DFT results

CsInBr3 (Imm2), -3% biaxial strain in the (001) plane by SevenNet-0 (machine-learned potential) → volume per atom 46.3 Å3/atom
chalcopyrite MgSiP<sub>2</sub> by MS-PBEl → volume per atom 21.1 Å3/atom; vs measured: volume = 20.65 Å³/atom (diffraction)
V<sub>2</sub>Co (Fmmm, #69) by r2SCAN → volume per atom 12.0 Å3/atom
AuSnSb (F-43m, #216) by SevenNet-0 (machine-learned potential) → volume per atom 27.0 Å3/atom
TiZrCN (R3m, #160) by rev-vdW-DF2 → volume per atom 11.1 Å3/atom
AgBC<sub>4</sub>N<sub>4</sub> (P-43m, #215) by PET-OMAD-S (machine-learned potential) → volume per atom 18.4 Å3/atom
CaSnS<sub>2</sub> (P4/mmm, #123), -3% biaxial strain in the (001) plane by SevenNet-0 (machine-learned potential) → volume per atom 23.7 Å3/atom
ordered BaS<sub>0.5</sub>Se<sub>0.5</sub> (R-3m, #166) by PET-OMat-S (machine-learned potential) → volume per atom 35.5 Å3/atom
ordered In<sub>0.5</sub>Ga<sub>0.5</sub>N (R3m, #160), +1% biaxial strain in the (0001) plane by PET-OMAD-S (machine-learned potential) → volume per atom 13.6 Å3/atom
TiMoRuPt (Ama2) by SG4 → volume per atom 14.8 Å3/atom
GaAl2N3 (P-3m1), +2% uniaxial strain along [11-20] by PBEsol → volume per atom 8.8 Å3/atom
KNa<sub>2</sub>Au<sub>3</sub>SbAs (R3m, #160) by r2SCAN → volume per atom 25.3 Å3/atom
BaZnAsH (P3m1, #156) by rSCAN → volume per atom 20.7 Å3/atom
ordered In<sub>0.5</sub>Ga<sub>0.5</sub>P<sub>0.5</sub>As<sub>0.5</sub> (R3m, #160), -1.5% biaxial strain in the (0001) plane by r2SCAN → volume per atom 23.7 Å3/atom
Ru<sub>2</sub>NiGa (P4/mmm, #123) by PET-OMat-S (machine-learned potential) → volume per atom 13.1 Å3/atom
Sc<sub>2</sub>V<sub>2</sub>O<sub>7</sub> (C2/m, #12) by SOGGA → volume per atom 12.6 Å3/atom